With RPBE, we obtain for MnFe$_2$Co (space group P-6m2) (remark: doubtful) an atomic volume of 11 Å^3/atom.

Calculations on Ta2VN3 (space group P-6) with SevenNet-0 (machine-learned potential) yield an atomic volume of 11 Å^3/atom.

With MACE-MPA-0 (machine-learned potential), we obtain for ordered Ta$_{0.5}$Nb$_{0.5}$As$_{0.5}$P$_{0.5}$ (space group Pmm2) (1/1 superlattice) an atomic volume of 17 Å^3/atom.

With PBE, we obtain for Al$_3$Ga$_3$P$_2$As$_4$ (space group Pmn2$_1$) (2/2 superlattice) an atomic volume of 23 Å^3/atom.

With PBE+D3(BJ), we obtain for NbSTe (space group R3m) an atomic volume of 22 Å^3/atom.

With PBE+D3(BJ), we obtain for ordered Hg$_{0.5}$Zn$_{0.5}$S$_{0.5}$Se$_{0.5}$ (space group R3m) an atomic volume of 24 Å^3/atom.

Calculations on ordered Al$_{0.5}$Ga$_{0.5}$P$_{0.5}$As$_{0.5}$ (space group R3m) (2/2 superlattice) with PBEsol yield an atomic volume of 21 Å^3/atom.

Calculations on ordered ScTa$_{0.5}$Nb$_{0.5}$O$_4$ (space group P2) (1/1 superlattice) with LDA yield an atomic volume of 11 Å^3/atom.

Calculations on ordered Ba$_{0.5}$Sr$_{0.5}$TiO$_3$ (space group P4/mmm) (1/1 superlattice) with rigid-ion Morse (force field) yield an atomic volume of 12 Å^3/atom.

Calculations on K$_2$TlInO$_2$Se$_2$ (space group Pmm2) (2/2 superlattice) with PBEsol yield an atomic volume of 26 Å^3/atom.

With PBEsol, we obtain for cesium hexabromotungstate(IV) (Cs2WBr6) (space group Fm-3m, cubic) an atomic volume of 33 Å^3/atom. When it is measured, the volume is 34.34 Å³/atom (diffraction).

Calculations on BaCaNCl (space group R3m) with PET-MAD-S 1.6+D3(BJ) (machine-learned potential) yield an atomic volume of 23 Å^3/atom.

With PBEsol, we obtain for MgZnTe2 (space group P-4m2) an atomic volume of 31 Å^3/atom.

Calculations on NaAgCl$_2$ (space group P4/mmm) (1/1 superlattice) with PBEsol yield an atomic volume of 21 Å^3/atom.

Calculations on chalcopyrite magnesium germanium diarsenide with r2SCAN yield an atomic volume of 25 Å^3/atom.

With PET-MAD-S 1.6 (machine-learned potential), we obtain for ordered Cd$_{0.75}$Zn$_{0.25}$S$_{0.5}$Te$_{0.25}$Se$_{0.25}$ (space group Pm) (2/2 superlattice) an atomic volume of 27 Å^3/atom.